How well do first-principles methods describe MgC20N2F28 (P-1)?

### Volume
| source | value | notes |
|---|---|---|
| r2SCAN+rVV10 | 11.22 Å³/atom | calculated |
| measured | 11.85 Å³/atom | 100 K, diffraction |